compound	space group	system	method	result	experiment
tetragonal Ta4Au	I4/m	-	PBEsol	N(E) within ~0.4 eV of EF 0.863 states/eV per atom	-
hexagonal Hf2ScN	P6_3/mmc	fixed Hf2InN cell	r²SCAN	N(E) within ~0.2 eV of EF 0.712 states/eV per atom	-
NaLiTa2S4	P-3m1	-1.5% biaxial strain in the (0001) plane, other dimensions held	LDA+SOC	ΔE vs. the undeformed cell 6.093 meV per atom; ⟨σ∥⟩ (tension positive) -4.256 GPa	-
tetragonal Ti3Pt4	I4/mmm	-0.8% axial strain in the [100] direction	BEEF-vdW	volume per atom 16 Å³ per atom	-
trigonal Ti3S2Se4	P3m1	-	TPSS	N(E) within ~0.2 eV of EF 0.260 states/eV per atom	-
tetragonal TiCoAl2	P4/mmm	-	HSE06	net magnetic moment μ 0.4 μ_B/atom	-
Mg3BN3	P63/m	-	LDA	bulk modulus 148 GPa	-
BaCaBiSbO6	R3	-	r²SCAN+D3(BJ)-ATM	mean electronic dielectric constant ε∞ 4.732; static refractive index n(0) averaged over directions 2.175; birefringence n∥ − n⊥ relative to the optic axis -0.083	-
MgV2S5O	Cm	-	PET-OMAD-S (machine-learned potential)	volume per atom 19 Å³ per atom	-
half-Heusler ZrIrAs	F-43m	-	HSE12s	calculated bandgap 1.2 eV	-
cubic PdTl2Cl6	Fm-3m	-	HSE06	calculated Eg^dir 2.280 eV; direction-averaged hole mass mh (harmonic mean) 1.507 m0; modulus of rigidity (Hill average) 6.62 GPa; Young's modulus (Voigt–Reuss–Hill average) 17.13 GPa; c11 21.46 GPa; c12 10.15 GPa	-
cubic RuCoGaGe	F-43m	-	MACE-MPA-0 (machine-learned potential)	frequency of the lowest Γ-point optical mode (negative values denote imaginary frequencies) 176.1 1/cm	-
rhombohedral ordered In0.75Al0.25P	R3m	applied [11-20]–[0001] shear of +0.75%	DD-PBE0	calculated Eg^dir 1.735 eV	In0.75Al0.25P (alloy, P63mc): band gap 2.05 eV (nanostructure, 300 K, cathodoluminescence)
tetragonal ordered Ge0.6Si0.4	I4_1/amd	-	r²SCAN	ΔHf 0.0 eV atom⁻¹	-
BaAuZn3	I4mm	-	PET-MAD-S 1.6 (machine-learned potential)	ΔHf -0.4 eV atom⁻¹	-
Hf2ZrS4Te2	P3m1	at 1 GPa	HSE06+D3(BJ)	calculated bandgap 0.0 eV	-